Calculated properties

At the MACE-MPA-0 (machine-learned potential) level, trigonal Co3Pd2Fe3 (P3m1) shows an average volume per atom of 12.7 Å³/atom.
According to GFN1-xTB (tight binding), TiMo2SnS8 (P2/m) (at 4 GPa) has an average volume per atom of 16.2 Å³/atom.
According to HSE06 hybrid DFT, cubic Pb3CdTe4 (P-43m) (same cell size and shape as Pb3ZnTe4) has a calculated energy gap of 0.63 eV.
At the DFT (PBEsol) level, rhombohedral CrTe2F (R-3m) shows an electronic DOS in a window of about ±0.2 eV centered on the Fermi energy of 0.563 states/eV per atom, an average band velocity magnitude at E_F of 3.498 10⁵ m/s, an electron spin polarization in an energy window around E_F of 32.63 % and a largest local spin magnetic moment μ_spin of 2.746 Bohr magnetons.
According to r2SCAN meta-GGA, RbZnCrF6 (P312) has a calculated energy gap of 3.51 eV.
At the TASK level, monoclinic GdSiO (C2/m) shows a largest local spin magnetic moment μ_spin of 6.744 Bohr magnetons.
According to DFT (PBEsol), orthorhombic MnFeCo2Ni (Fmm2) ((001) in-plane biaxial strain of +2.4%) has a net magnetic moment μ of 1.52 μ_B/atom.
At the DFT-LDA level, trigonal Ca2BiI (P3m1) shows a calculated lowest direct band-gap energy E_dir of 1.713 eV.
At the r²SCAN+D3(BJ) level, trigonal HfV3S5Te3 (P3m1) shows an average volume per atom of 21.1 Å³/atom.
At the revTPSS level, L12 Fe3Ga (Pm-3m) shows a net magnetic moment μ of 1.75 μ_B/atom.
According to SevenNet-l3i5+D3(BJ) (machine-learned potential), orthorhombic Ag5PO4F2 (Amm2) (+3% [100] uniaxial strain) has a total energy per atom referenced to zero strain of 1.741 meV per atom and a stress along the uniaxial loading direction (positive for tension) of 1.290 GPa.
At the DFT (PBEsol) level, L10 MnGa (P4/mmm) (+3% uniaxial strain along [110]) (remark: not the ground state) shows a cell parameter a of 2.796 Å, a c-axis lattice parameter of 3.280 Å, a D_calc of 8.086 g cm⁻³, an avg. NN distance r_NN of 2.532 Å, a shortest Mn–neighbor distance in the first coordination shell of 2.532 Å and a distance from manganese to the furthest atom in its first coordination sphere of 2.796 Å.
According to r2SCAN meta-GGA, orthorhombic NbMo3 (Immm) has an electronic DOS in a window of about ±0.2 eV centered on the Fermi energy of 0.465 states/eV per atom.
According to HSE06+D3(BJ), C36H30N4 (P-1) (at 2 GPa) has a frequency of the lowest Γ-point optical mode (negative values denote imaginary frequencies) of 61.98 cm-1.
According to optB88-vdW, rhombohedral Au3Ga (R3) (remark: doubtful: it includes the strain energy of another functional's geometry) has a formation energy per atom of -0.01 eV atom⁻¹.
According to HSE06+D3(BJ), rhombohedral ZnIn2S4 has a calculated energy gap of 1.17 eV. Experimentally, ZnIn2S4 (R3m) has a band gap of 2.86 eV (single crystal, optical absorption at room temperature).